Computed values

| compound | symmetry | theory | mean atomic volume [Å³ per atom] | observed |
|---|---|---|---|---|
| H4B2O4 | P2_1/c, #14 | HSE06 | 11.0 | volume = 8.98 Å³/atom (273 K, diffraction) |
| SrIn2As2 | P63/mmc | optB86b-vdW | 28.5 | - |
| Ni3Sn-type Mg0.75Cd0.25 | - | vdW-DF2 | 22.9 | - |
| diamond-cubic Ge | Fd-3m | vdW-DF2 | 26.5 | volume = 22.63 Å³/atom (298 K, diffraction) |
| tetragonal CeC2 | I4/mmm | PBE0 | 16.2 | volume = 16.21 Å³/atom (diffraction) |
| PdCs2Se8 | I4_1/acd, #142 | vdW-DF3-opt2 | 32.4 | - |
| SnZnLi2Se4 | Pc, #7 | r²SCAN | 24.9 | volume = 24.45 Å³/atom (296 K, diffraction) |
| IrNb | P4/mmm, #123 | r²SCAN+D4 | 15.7 | volume = 15.67 Å³/atom (diffraction) |